Calculated properties

When orthorhombic HfZrTiGeO₈ [Pmmm, orthorhombic] is calculated with MACE-MPA-0 (machine-learned potential), the bulk modulus K is 201 GPa.

When the (110) surface plane of chalcopyrite AISe (10.7 Å film) is calculated with r2SCAN+D3(BJ)-ATM, the specific surface energy is 0.44 J m⁻².

When the (0001) surface plane of hcp metallic silver [P6₃/mmc, hexagonal] (9.4 Å film) is calculated with MEAM (force field), the specific surface energy is 0.82 J m⁻². In the lab, Ag (Fm-3m) shows a mean surface energy of 1.14 J/m² (crystal-vapour).

When the (001) surface plane of cubic manganese disulphide [Pa3̄, cubic] (10.9 Å film) is calculated with GGA-PBEsol, the workfunction is 4.94 eV.

We ran BLYP on the (0001) surface plane of C40 chromium disilicide (10.6 Å film) (remark: doubtful) and found that its workfunction is 3.88 eV. Measurements on CrSi2 (P6222) find a work function of 3.7 eV.

We ran HSE06@PBE on the (112̄0) surface plane of trigonal LuYO₃ [P3m1, trigonal] (5.4 Å film) and found that its computed band gap is 3.83 eV.

We ran r²SCAN on In3Ga2AlN6 [P3m1] and found that its computed band gap is 0.59 eV.

We ran PET-OMat-S (machine-learned potential) on Sn2PbMg3Se6 [C2/m] and found that its polycrystalline transverse sound velocity is 2.236 km s⁻¹ and its Θ_D (elastic) is 254.3 K.

When W3Mo2 [Fmmm] is calculated with GGA-PBEsol, the electronic DOS in a window of about ±0.2 eV centered on the Fermi energy is 0.515 states/eV per atom.

When the point defect Al_Ge in rhombohedral GeSi₃ [R3m, rhombohedral] (1 in 7) is calculated with PET-OMAD-S (machine-learned potential), the substitution energy E_sub is 0.61 eV.

We ran GGA-PBE on the (100) surface plane of orthorhombic Co₂NiSi₆ [Immm, orthorhombic] (7.6 Å film) and found that its specific surface energy is 1.59 J m⁻².

When rhombohedral yttrium monoaluminate [R3̄c, rhombohedral] is calculated with GGA-PBE, the cell volume per atom is 10.4 A^3/atom. As measured, YAlO3 (P63/mmc) has a volume of 12.34 Å³/atom (diffraction).

We ran GGA-PBEsol on the point defect Ta_Mo in cubic TiMo [Pm3̄m, cubic] (1 in 16) and found that its electronic DOS in a window of about ±0.4 eV centered on the Fermi energy is 1.445 states/eV per atom.

We ran SCAN on a two-dimensional structure of hexagonal niobium(IV) selenide [P6₃/mmc, hexagonal] (1 layer) and found that its workfunction is 5.62 eV. Measurements on NbSe2 (P63/mmc) find a work function of 5.9 eV.

We ran GGA-PBEsol on In substituting for Si (site 2 of 3) in GeSi3O8 [Pmmm] (1 in 12) and found that its lattice parameter along the a axis is 2.775 Å, its b-axis lattice constant is 6.104 Å, its c lattice constant is 6.062 Å, its average distance from the dopant site to its 6 nearest neighbors is 2.054 Å and its atomic volume change ΔΩ/Ω_0 is 3.719 %.

When orthorhombic Mo₃ReS₈ [Pmm2, orthorhombic] is calculated with GFN1-xTB (tight binding) (remark: doubtful: it relaxed to a cell whose proportions differ from the given one's by over 8%), the electronic DOS in a window of about ±0.4 eV centered on the Fermi energy is 0.229 states/eV per atom, the arithmetic mean of the Voigt and Reuss shear moduli is 19.70 GPa and the E_VRH is 52.45 GPa.

When the (110) surface plane of tetragonal ScAlN₂ [P4/mmm, tetragonal] (6.4 Å film) is calculated with GGA-PBEsol, the E_vac − E_VBM is 3.65 eV.

We ran HSE on the (110) surface of NbN [I41md] (5.1 Å film) and found that its computed lowest direct band-gap energy E_dir is 0.666 eV.

We ran GGA-PBEsol on the point defect Vac_Al× in orthorhombic In₃AlP₄ [Pmm2, orthorhombic] (32-atom cell) (remark: doubtful: the moment doesn't fit the electron count, so bands are partly filled on this k-mesh) and found that its net spin magnetization integrated over the cell is 1.888 μ_B and its largest single-site spin moment (m_max) is 0.326 μ_B.

We ran GGA-PBE on monoclinic ZrTaSi₄ [Pm, monoclinic] and found that its cell volume per atom is 15.9 A^3/atom.

We ran GGA-PBE on the point defect Sn_Mg (site 2 of 2) in trigonal Mg₄GeSiO₈ [P3m1, trigonal] (1 in 8) and found that its lattice parameter along the a axis is 6.268 Å, its c lattice constant is 4.913 Å, its average distance from the dopant site to its 6 nearest neighbors is 2.433 Å and its atomic volume change ΔΩ/Ω_0 is 7.937 %.

We ran rev-vdW-DF2 on a sheet of AuTlI4 [P21/c] (1 layer) and found that its formation enthalpy is -0.44 eV per atom.

We ran MACE-MPA-0 (machine-learned potential) on the point defect S_Sn× (next to 3 Se and 3 Te) in trigonal Sn₂S₂SeTe [P3m1, trigonal] (under -0.75% of biaxial strain in the (0001) plane (on the ordered crystal's own axes), 24-atom cell, from the pure elements) (remark: doubtful: it includes the strain energy of another functional's geometry) and found that its formation energy is 1.58 eV.

We ran GGA-PBE on a neutral Nb vacancy in 1T-NbS2 [P-3m1] (under +1% of biaxial strain in the (0001) plane, 27-atom cell) and found that its electronic DOS in a window of about ±0.4 eV centered on the Fermi energy is 0.388 states/eV per atom.

When the point defect Vac_Mo× in MoAlB MAB phase [Cmcm, orthorhombic] (30-atom cell, from the pure elements) is calculated with r²SCAN, the formation energy is 2.84 eV.

We ran MACE-MPA-0 (machine-learned potential) on the (001) surface plane of face-centered cubic palladium (5.8 Å film) and found that its specific surface energy is 1.59 J m⁻². In the lab, Pd (fcc, Fm-3m) shows a mean surface energy of 2.1 J/m².

When the (101) surface plane of tetragonal cobalt distannide [I4/mcm, tetragonal] (6.1 Å film) is calculated with GGA-PBE, the workfunction is 4.24 eV.

We ran GGA-PBE on cubic lanthanum dodecaboride [Fm3̄m, cubic] and found that its electronic DOS in a window of about ±0.4 eV centered on the Fermi energy is 0.086 states/eV per atom.

When the point defect Vac_O× (site 8 of 8) in triclinic Zn₂InAl₃O₈ [P1, triclinic] (28-atom cell) is calculated with GGA-PBE, the average outward breathing displacement of the defect's nearest neighbours is -0.109 Å and the maximum displacement of a host atom from its unrelaxed position is 0.289 Å.

We ran GGA-PBEsol on In2SbGa6Al3P12 [C2] (remark: doubtful: the cell and its end members may not have kept one structure) and found that its ΔH_mix relative to InGa₂AlP₄ (Amm2) and SbGa₂AlP₄ (Amm2) is 17.27 meV atom⁻¹.

When the (010) surface plane of orthorhombic Ta₂NbCN₂ [Amm2, orthorhombic] (4.6 Å film) is calculated with r²SCAN, the specific surface energy is 3.46 J m⁻².

When tetragonal magnesium thioindate [I4₁/amd, tetragonal] is calculated with HSE, the computed maximum gap around the Fermi energy is 2.775 eV and the computed E_LUMO − E_HOMO is 2.775 eV.